compound; symmetry; theory; result; measured
C6Cl2Pb; R-3m; r2SCAN+rVV10; theoretical band gap 0.00 eV; -
filled skutterudite P12Ru4Th; -; DFT (r2SCAN); "density 6.36 g/cm³; energy above competing phases -16 meV/atom; cohesive energy 5.00 eV/atom"; -
Al3Ni; Cmcm; DFT (r2SCAN); net magnetic moment 0.00 μB/atom; -
BaBiCs; P4/nmm; DFT (PBE); volume 56.5 Å³/atom; -
Mo2O11V2; P-1; r2SCAN+rVV10; formation energy -2.26 eV/atom; -
CaNi2Ga; P63/mmc; r2SCAN+rVV10; formation energy -0.36 eV/atom; -
MnAsO4·H2O; C2/c; r2SCAN+U; "largest atomic moment 3.34 μB; magnetisation 0.00 T; lead of parallel spins over the best other order -6 meV per magnetic atom"; -
Cl2Cu; Cc; DFT (r2SCAN); volume 21.6 Å³/atom; Cl2Cu (C2/m): volume = 21.92 Å³/atom (diffraction)